Calculated properties

[revTPSS] BiAsTe2S [P2/m] (remark: doubtful: the gap is so narrow that the bands may be inverted): effective mass of electrons = 0.08 mₑ
[hybrid DFT (HSE06)] MgAg2GeS4 [P-42m], lattice parameters set to MgAg2SnS4 values: calculated electronic band gap = 1.7 eV
[hybrid DFT (HSE06)] ilmenite-type calcium stannate, biaxial ε_∥ = +1%, (0001) plane: calculated electronic band gap = 4.6 eV [measured: unstrained CaSnO3 (R-3): band gap = 4.4 eV (powder, optical absorption)]
[DFT (r2SCAN)] K2PdS2 [Immm] (remark: without LO-TO splitting): top zone-centre optical mode = 322 cm⁻¹
[DFT-PBEsol] ordered Rb0.5Li0.5Cl [Cmcm]: softest optical mode frequency at q = 0 (negative if unstable) = 14.07 cm⁻¹, mean electronic dielectric constant ε_∞ = 2.545, directionally averaged long-wavelength refractive index = 1.595
[MS1] Sc2InY2N5 [I4mm]: effective mass of electrons = 0.28 mₑ
[DFT (LDA)] WC-type molybdenum monocarbide, biaxial ε_∥ = -2%, (0001) plane: atomic volume = 10 Å^3/atom
[hybrid DFT (HSE06)] Cs4AuI2Cl [P2/m]: calculated electronic band gap = 4.0 eV
[hybrid DFT (HSE06)] CsRb5Au2Br4 [C2/m], -1.5% equibiaxial strain in (001), other strain components zero: calculated E_g^dir = 3.754 eV
[DFT-PBEsol] MnIrCoPb [F-43m], under 12 GPa: calculated electronic band gap = 0.0 eV
[PET-OMat-S (machine-learned potential)] GaAl5P5Sb [P3m1]: softest optical mode frequency at q = 0 (negative if unstable) = 45.84 cm⁻¹, average κ_L at 300 K = 21.01 W m⁻¹ K⁻¹, phonon thermal conductivity κ_ph in the plane normal to c at 300 K = 26.69 W m⁻¹ K⁻¹, lattice thermal conductivity κ_L along c at 300 K = 9.648 W m⁻¹ K⁻¹, Tr(κ_L)/3 at 300 K with zero isotopic mass variance = 21.20 W m⁻¹ K⁻¹
[DFT (r2SCAN)] BeZr [Cmcm]: cell length a = 3.353 Å, unit-cell parameter b = 10.24 Å, lattice parameter c = 3.777 Å, crystal density = 5.135 g/cm3, average nearest-neighbor distance = 2.469 Å
[DFT-PBEsol] ScZrP2 [P4/mmm]: C13 = 40.25 GPa, C33 = 300.8 GPa, C44 = 52.87 GPa, ħω_p (directional average) = 5.303 eV, intraband plasma frequency ω_p (E ∥ ab) = 5.207 eV, Drude plasma frequency for light polarized along c = 5.490 eV
[DFT-PBEsol] ordered In0.25Al0.75As [I4/mmm]: softest optical mode frequency at q = 0 (negative if unstable) = 24.58 cm⁻¹
[DFT (r2SCAN)] FePt2Pd [P4/mmm] (remark: not the ground state): softest optical mode frequency at q = 0 (negative if unstable) = 72.62 cm⁻¹
[DFT-PBEsol] LaTi2Si2C [P4/mmm], on the lattice of LaV2Si2C: mean density of states in a window of roughly ±0.2 eV centred on E_F = 0.405 states/eV per atom